DFT results

HSE06 gives Co3N (P6322) a largest local magnetic moment (spin contribution) of 1.424 μB.
PET-OMat-S (machine-learned potential) gives Zr6AlGa2N3 (C2/m) a polycrystalline shear wave velocity of 3.157 km s⁻¹ and a θD from elastic constants of 412.9 K.
r²SCAN gives the (100) surface plane of Zn4Rh2Y (P42/mnm) (thickness t = 7.4 Å) a mean nearest-neighbor separation of 2.551 angstrom, a slab thickness between the outermost nuclei of 6.921 angstrom and a shortest interatomic distance of 2.443 angstrom.
r²SCAN gives the (010) surface plane of ordered In0.5Al0.5S (Ima2) (thickness t = 13.5 Å) a calculated lowest direct bandgap of 1.538 eV.
r²SCAN predicts that ordered Sr0.75Ca0.25Zn (P4/mmm) has a unit-cell edge length a of 3.845 angstrom and a c of 15.17 angstrom.
LDA predicts that In3Pt2Y2 (C2/m) has an average DOS within approximately ±0.2 eV of the Fermi level of 0.715 states/eV per atom.
rMS-RPBEl predicts that Te replacing Se in ordered Mg0.75Zn0.25Se (P-43m) (1 out of 16) (remark: doubtful: it includes the strain energy of another functional's geometry) has an energy of substitution of 0.74 eV.
CAM-B3LYP predicts that RuY6I10 (P-1) has a calculated HOMO-LUMO energy gap ΔEHL of 3.401 eV.
HSE06 gives the (001) surface of Cd3O2Cl2 (P21/c) (6.0 Å film) a calculated band gap of 3.07 eV.
r²SCAN+D3(BJ)-ATM gives InSe3 (P1) a formation energy per atom of -0.37 eV per atom.
MS0 gives Ta replacing Ti in Mo2TiSi2C5 (R3m) (1 out of 4) (remark: doubtful: it includes the strain energy of another functional's geometry) an energy of substitution of 0.56 eV.
PBEsol gives Ge replacing Al in Al2RuMo5 (P-4m2) (1 out of 8) an average DOS within approximately ±0.4 eV of the Fermi level of 0.574 states/eV per atom.
r²SCAN gives the (110) surface plane of Ni2LiSi (Fm-3m) (thickness t = 9.7 Å) a surface formation energy of 1.39 J m-2.
PET-OMat-S (machine-learned potential) gives CuRb2Cs3Sb2 (R-3m) a volume per atom of 43.7 A^3/atom.
r²SCAN+rVV10 predicts that D019 PtCo3 has a net magnetic moment μ of 1.50 μB per atom.
HSE06 predicts that the (010) surface plane of ordered In0.2Ga0.4Al0.4Sb (Cm) (thickness t = 4.4 Å) has a calculated lowest direct bandgap of 1.950 eV.
r²SCAN+D3(BJ)-ATM predicts that Al replacing Si in Mo2CeCSi2 (P4/mmm) (1 out of 8) has an energy of substitution of 0.66 eV.
PBEsol+D3(BJ) predicts that a 2D slab of Sn2Se3 (R-3m) (2 layers thick) has a cleavage energy of 0.68 J m-2.
PBEsol predicts that AuAg4Pd5Mg2 (Cm) has a calculated band gap of 0.00 eV.
r²SCAN+SOC gives Cu2ZrSi2 (I4/mmm) a calculated band gap of 0.00 eV.
HSE06 gives the (101) surface of ZrW4Mo5 (P4/mmm) (6.2 Å film) a WF of 3.80 eV.
BEEF-vdW gives FePtPdNi (Amm2) an average DOS within approximately ±0.4 eV of the Fermi level of 0.943 states/eV per atom, a spin polarization ratio near the Fermi energy of -58.78 % and a largest local magnetic moment (spin contribution) of 3.130 μB.
HSE06 gives Ti4Si2CdSb5 (C2) (closely spaced dopants) (remark: doubtful: it includes the strain energy of another functional's geometry) a pair binding energy (negative = bound) of 0.377 eV.
TM predicts that the (100) surface plane of IrMgGe (P4/nmm) (thickness t = 8.2 Å) (remark: doubtful: it includes the strain energy of another functional's geometry) has a surface formation energy of 1.63 J m-2.
LDA predicts that a neutral native Al interstitial in Al3Ca4Si (Pmm2) (32-site supercell) has an average DOS within approximately ±0.4 eV of the Fermi level of 0.577 states/eV per atom.
PBEsol gives a neutral native Co interstitial in TiCoInSe3 (P21/m) (36-site supercell) a largest atomic shift in the host crystal of 0.938 angstrom.
DD-r²SCANH gives a neutral vacancy on the Al sublattice in AlLiSe2 (Pna21) (32-site supercell) (remark: doubtful) a calculated widest band gap in the vicinity of the Fermi level of 1.658 eV. Measurements on undoped AlLiSe2 (Pna21) find a band gap of 3.6 eV (powder, optical band gap).
HSE06+D3(BJ) predicts that a 2D slab of ordered HfS0.5Se1.5 (P21/m) (layer number N = 1) has a calculated lowest direct bandgap of 1.476 eV and a hole effective mass (harmonic mean over directions) of 0.205 m0. In the lab, bulk HfS0.5Se1.5 (alloy, P-3m1) shows a band gap of 1.35 eV (300 K, optical absorption edge).
rMS-RPBEl gives Sn3Ni2 (P63/mmc) an average DOS within approximately ±0.4 eV of the Fermi level of 0.340 states/eV per atom.
r²SCAN gives the (100) surface of W2B3 (Imm2) (4.5 Å film) a mean nearest-neighbor separation of 1.929 angstrom, a slab thickness between the outermost nuclei of 3.057 angstrom and a shortest interatomic distance of 1.692 angstrom.
HISS predicts that the (11-20) surface plane of ordered InP0.75As0.25 (P3m1) (thickness t = 10.5 Å) has a calculated band gap of 2.13 eV.
PBEsol gives a neutral vacancy on the In sublattice in InBa3Se4Cl (I4/mcm) (36-site supercell) a total magnetization of the cell of 1 μB and a largest local magnetic moment (spin contribution) of 0.365 μB.